{"compound": "HgClI", "space_group": "P-4m2", "method": "PBE+D3(BJ)", "bulk elastic modulus [GPa]": 16}
{"compound": "TlFeO3", "space_group": "R-3c", "method": "WC", "remark": "doubtful: it includes the strain energy of another functional's geometry", "formation energy from the elements [eV per atom]": -0.94}
{"compound": "CaMgCl4", "space_group": "C2/m", "system": "+1% uniaxial strain along [010]", "method": "PBE+D3(BJ)", "strain energy per atom [meV atom⁻¹]": 0.371, "stress along the uniaxial loading direction (positive for tension) [GPa]": 0.475}
{"compound": "zinc-blende GaSb", "space_group": "F-43m", "system": "-1.6% uniaxial strain along [001]", "method": "PBE+D3", "cell volume per atom [Å^3/atom]": 29.2}
{"compound": "ordered In0.75Ga0.25N", "space_group": "P2/m", "method": "PET-MAD-S 1.6 (machine-learned potential)", "formation energy from the elements [eV per atom]": 0.04}
{"compound": "Si3GeSn2", "space_group": "Imm2", "method": "DFT-PBE", "remark": "doubtful: it includes the strain energy of another functional's geometry", "formation energy from the elements [eV per atom]": 0.13}
{"compound": "RhCo", "space_group": "P-6m2", "system": "+2.4% biaxial strain in the (10-10) plane, other dimensions held", "method": "DFT-PBEsol", "avg. NN distance rNN [Å]": 2.610, "shortest Rh nearest-neighbour distance [Å]": 2.610, "longest center-to-vertex distance in the Rh coordination polyhedron [Å]": 2.683}
{"compound": "ordered MoS1.5Se0.5", "space_group": "P21/m", "system": "+1.5% uniaxial strain along [010]", "method": "optB88-vdW", "calculated E_gap [eV]": 0.70, "experimental value": "MoS1.5Se0.5 (alloy, P63/mmc): optical gap = 1.79 eV (1 layer, photoluminescence)"}
{"compound": "SrCaRu2O6", "space_group": "I-42m", "system": "+1.5% uniaxial strain along [100]", "method": "DFT-PBE", "electronic DOS in a window of about ±0.2 eV centered on the Fermi energy [states/eV per atom]": 0.481, "spin polarization around the Fermi energy [%]": -44.48, "maximum local spin moment [μB]": 1.326, "strain energy per atom [meV atom⁻¹]": 1.294, "stress along the uniaxial loading direction (positive for tension) [GPa]": 2.389}
{"compound": "TaWSi4", "space_group": "Cmmm", "system": "-1.5% uniaxial strain along [001]", "method": "DFT-r2SCAN", "remark": "without LO-TO splitting", "highest phonon wavenumber at q = 0 (without LO–TO splitting) [cm⁻¹]": 405}
{"compound": "IrPdGeSi", "space_group": "Pm", "method": "revPBE", "electronic DOS in a window of about ±0.2 eV centered on the Fermi energy [states/eV per atom]": 0.192}
{"compound": "Ge2Sb2S2Te3", "space_group": "Cm", "method": "DFT-PBEsol", "calculated lowest direct bandgap [eV]": 0.311}
{"compound": "Au2BiSbS4", "space_group": "Cc", "system": "+1.5% uniaxial strain along [001]", "method": "DFT-PBE", "remark": "doubtful: the cell may not be fully relaxed", "hole conductivity effective mass (directional harmonic mean) [mₑ]": 0.687, "strain energy per atom [meV atom⁻¹]": 0.161, "stress along the uniaxial loading direction (positive for tension) [GPa]": 0.048}
{"compound": "Ta2NbN3", "space_group": "P3", "system": "-2.4% uniaxial strain along [11-20], other dimensions held", "method": "DFT-PBEsol", "strain energy per atom [meV atom⁻¹]": 11.70, "stress along the uniaxial loading direction (positive for tension) [GPa]": -13.67}
{"compound": "cubic hafnium dioxide", "method": "r2SCAN+rVV10", "bulk elastic modulus [GPa]": 283, "experimental value": "HfO2 (PbCl2 type, Pnma): bulk modulus = 340 GPa"}
{"compound": "ordered Mg0.5Zn0.5O", "space_group": "P3m1", "method": "GW (G0W0 from PBE)", "calculated E_gap [eV]": 3.42, "experimental value": "Mg0.5Zn0.5O (alloy): band gap = 4.5 eV (film)"}
{"compound": "ordered In0.5Ga0.5As", "space_group": "P3m1", "method": "DFT-PBE", "bulk elastic modulus [GPa]": 54}
{"compound": "Ba3Ti2O7", "space_group": "Fmm2", "method": "rigid-ion Morse (force field)", "remark": "doubtful", "cell volume per atom [Å^3/atom]": 14.3}
{"compound": "HfZr2N3", "space_group": "P-3m1", "system": "+0.5% uniaxial strain along [11-20]", "method": "DFT-PBE", "cell volume per atom [Å^3/atom]": 12.0}
{"compound": "ZrPtSe4", "space_group": "P2/m", "system": "at 0.5 GPa", "method": "r2SCAN+D3(BJ)", "longest center-to-vertex distance in the Se coordination polyhedron [Å]": 2.683, "relative change in volume ΔV/V0 [%]": -1.510}
{"compound": "K2TaBiO6", "space_group": "Fm-3m", "method": "DFT-PBEsol", "formation energy from the elements [eV per atom]": -1.94}
{"compound": "ordered SnS0.5Se0.5", "system": "nanosheet", "method": "DFT-PBE", "lowest Γ-point phonon frequency excluding acoustic modes (imaginary reported as negative) [cm⁻¹]": -70.30}
{"compound": "cubic perovskite yttrium monoaluminate", "space_group": "Pm-3m", "method": "DFT-PBEsol", "cell volume per atom [Å^3/atom]": 9.9, "experimental value": "YAlO3 (P63/mmc): volume = 12.34 Å³/atom (diffraction)"}
{"compound": "RuPd2NiGe2", "space_group": "P-4m2", "method": "DFT-r2SCAN", "electronic DOS in a window of about ±0.2 eV centered on the Fermi energy [states/eV per atom]": 0.704}
{"compound": "ordered Co2Si0.25Ge0.75", "space_group": "P-6m2", "method": "DFT-PBEsol", "cell volume per atom [Å^3/atom]": 10.9}
{"compound": "halite (common salt)", "system": "at 2 GPa", "method": "DFT-r2SCAN", "melting point [K]": 1433, "experimental value": "NaCl (Fm-3m) at ambient pressure: melting point = 801 °C (approximate)"}
{"compound": "PtFe5", "space_group": "Cmmm", "method": "MACE-MPA-0 (machine-learned potential)", "formation energy from the elements [eV per atom]": -0.04}
{"compound": "strontium titanium oxide", "space_group": "Imma", "system": "-0.8% biaxial strain in the (001) plane", "method": "DFT-PBE", "lattice parameter along the a axis [Å]": 5.525, "b [Å]": 7.806, "c-axis lattice parameter [Å]": 5.608, "theoretical density [g/cm³]": 5.039, "avg. NN distance rNN [Å]": 2.097, "shortest Ti nearest-neighbour distance [Å]": 1.960, "experimental value": "unstrained SrTiO3 (Pm-3m): density = 5.122 g/cm³ (293 K)"}
{"compound": "ordered PbTe0.5S0.5", "space_group": "P4/mmm", "method": "SevenNet-l3i5 (machine-learned potential)", "bulk elastic modulus [GPa]": 40}
{"compound": "BiSeI", "space_group": "Pnma", "system": "+1.6% uniaxial strain along [010], other dimensions held", "method": "PBE+D3(BJ)", "avg. NN distance rNN [Å]": 2.915, "shortest Bi nearest-neighbour distance [Å]": 2.749, "longest center-to-vertex distance in the Bi coordination polyhedron [Å]": 2.874}
{"compound": "HfZrSi2Se8", "space_group": "I-4m2", "method": "MACE-MPA-0 (machine-learned potential)", "formation energy from the elements [eV per atom]": -0.70}
{"compound": "CaMgPt6O8", "space_group": "Pm-3", "system": "+2% biaxial strain in the (110) plane", "method": "DFT-PBE", "strain energy per atom [meV atom⁻¹]": 4.897, "direction-averaged in-plane stress σip (positive for tension) [GPa]": 3.335}